At the r²SCAN+rVV10 level, K2ZnS2 (#72) shows a volume of 26 Å3/atom.
According to r2SCAN, AgVF6 (C2/m) has a volume of 14 Å3/atom.
At the r²SCAN+rVV10 level, TiTa8 (#139) shows a volume of 18 Å3/atom.
At the r²SCAN+rVV10 level, RbAuSe (#63) shows a volume of 31 Å3/atom. In the lab, it shows a volume of 31.76 Å³/atom (diffraction).
At the r2SCAN level, Pb16PtZr12Ti3O48 (#1) shows a volume of 14 Å3/atom.
According to r²SCAN+rVV10, Sc5Pb3 (#193) has a volume of 24 Å3/atom. When it is measured, the volume is 23.90 Å³/atom (diffraction).
According to r2SCAN, FePd6Bi (#225) has a volume of 16 Å3/atom.
At the r2SCAN level, Rb3GeS3 (#12) shows a volume of 32 Å3/atom.